Simulation summary

- CoCu$_2$Pt$_3$ (P3m1, no. 156), -1.5% biaxial strain in the (11-20) plane: PBEsol average volume per atom 13.1 Å3/atom
- lead metaniobate (R3, no. 146): PBEsol average volume per atom 13.5 Å3/atom [experiment: PbNb2O6 (R3m): volume = 13.62 Å³/atom (diffraction)]
- AlB$_7$N$_8$ (P$\bar{6}$m2, no. 187), at 1 GPa: PET-OMAD-S+D3(BJ) (machine-learned potential) average volume per atom 9.5 Å3/atom
- Cu$_2$O$_8$SSe (Amm2, no. 38), -3% biaxial strain in the (001) plane: PET-OMat-S+D3(BJ) (machine-learned potential) average volume per atom 11.2 Å3/atom
- TaW$_7$ (P2/m, no. 10): PET-OMat-S (machine-learned potential) average volume per atom 16.4 Å3/atom
- Pb$_3$SSn$_3$Te$_5$ (Pmmm, no. 47): PBE average volume per atom 32.9 Å3/atom
- Mn$_2$Na$_2$O$_7$Si$_2$ (Ama2, no. 40): PBE+U average volume per atom 13.6 Å3/atom [experiment: Mn2Na2O7Si2 (P21/c): volume = 12.86 Å³/atom (diffraction)]
- Fe$_3$Ni$_5$ (Pmm2, no. 25): PBE average volume per atom 11.2 Å3/atom
- 10H-SiC (P3m1): SevenNet-l3i5 (machine-learned potential) average volume per atom 10.5 Å3/atom [experiment: volume = 10.34 Å³/atom (diffraction)]
- β-Sn (I41/amd): PET-MAD-S 1.6 (machine-learned potential) average volume per atom 27.6 Å3/atom [experiment: volume = 27.06 Å³/atom (298 K, diffraction)]
- Ca$_2$O$_6$TiZr (P4/mmm, no. 123): PBE average volume per atom 12.9 Å3/atom
- Ge5Si3 (P3m1), +0.5% uniaxial strain along [11-20]: PW91 average volume per atom 22.6 Å3/atom
- rock-salt ZrC (Fm-3m): r2SCAN average volume per atom 13.1 Å3/atom [experiment: volume = 12.98 Å³/atom (298 K, diffraction)]
- I$_6$Li$_2$Pd (I4/mmm, no. 139): PBE average volume per atom 36.3 Å3/atom
- AlN$_4$Sc$_2$Y (I$\bar{4}$m2, no. 119), +0.75% uniaxial strain along [100]: PBE average volume per atom 11.9 Å3/atom
- Cu$_2$NiZn (P4/mmm, no. 123), +1.5% uniaxial strain along [001]: PBEsol average volume per atom 11.5 Å3/atom [experiment: unstrained Cu2NiZn (P4/mmm): volume = 12.01 Å³/atom (diffraction)]
- AlNbO$_6$Pb$_2$ (Amm2, no. 38): MACE-MPA-0 (machine-learned potential) average volume per atom 13.0 Å3/atom
- WMoS3O (Imma): PBEsol average volume per atom 16.1 Å3/atom
- Mo$_2$Re (Fmmm, no. 69): PET-OMat-S (machine-learned potential) average volume per atom 15.5 Å3/atom
- Cl$_5$La$_2$Na$_2$Sb (I4/mmm, no. 139), at 2 GPa: SevenNet-l3i5+D3(BJ) (machine-learned potential) average volume per atom 31.0 Å3/atom
- NbO$_6$Pb$_2$Sb (Amm2, no. 38), -1% biaxial strain in the (010) plane: PBE average volume per atom 19.0 Å3/atom
- ordered Sn$_{0.25}$Si$_{0.25}$Ge$_{0.5}$ (P3m1, no. 156), at 3 GPa: GFN1-xTB (tight binding) average volume per atom 24.3 Å3/atom
- gadolinium aluminate (R$\bar{3}$c, no. 167): PBEsol average volume per atom 10.2 Å3/atom [experiment: GdAlO3 (Pnma): volume = 10.38 Å³/atom (295 K, diffraction)]
- alpha-lithium aluminate: PBEsol average volume per atom 8.0 Å3/atom [experiment: LiAlO2 (P41212): volume = 10.43 Å³/atom (345 K, diffraction)]
- AlGa$_2$P$_3$ (Cm, no. 8): AM05 average volume per atom 20.6 Å3/atom
- Y3Sc3InN7 (R3m), +1.5% biaxial strain in the (0001) plane: PET-OMat-S (machine-learned potential) average volume per atom 13.4 Å3/atom
- ordered HgS$_{0.5}$Te$_{0.5}$ (P3m1, no. 156), -2% biaxial strain in the (0001) plane: AM05 average volume per atom 30.3 Å3/atom
- ordered WS$_{0.5}$Se$_{1.5}$ (P$\bar{3}$m1, no. 164): optB88-vdW average volume per atom 20.6 Å3/atom
- HgGeO3 (R32), P = 6 GPa: LDA average volume per atom 11.0 Å3/atom
- Ga3Sb2As (P3m1): PBE average volume per atom 28.0 Å3/atom
- InLiO (P4/mmm, no. 123), -1.6% biaxial strain in the (110) plane: LDA average volume per atom 12.5 Å3/atom
- PbAs2S4 (Pnma), +1.5% biaxial strain in the (010) plane: PET-OMat-S (machine-learned potential) average volume per atom 24.4 Å3/atom [experiment: unstrained PbAs2S4 (Pnma): volume = 23.16 Å³/atom (diffraction)]